{"formula": "rubidium lanthanum tungsten oxide RbLaW2O8", "sg": "#12", "xc": "r²SCAN", "cell volume per atom [Å^3/atom]": 15, "measured": "volume 14.68 Å³/atom (diffraction)"}
{"formula": "KSb(PO4)2", "sg": "#148", "case": "valence-band holes", "xc": "HSE06 with spin–orbit coupling", "S at carrier concentration 1e+18 cm⁻³ and T = 600 K [μV K⁻¹]": 804, "S at carrier concentration 1e+19 cm⁻³ and T = 600 K [μV K⁻¹]": 606, "S at carrier concentration 1e+20 cm⁻³ and T = 600 K [μV K⁻¹]": 408, "S at carrier concentration 1e+21 cm⁻³ and T = 600 K [μV K⁻¹]": 213}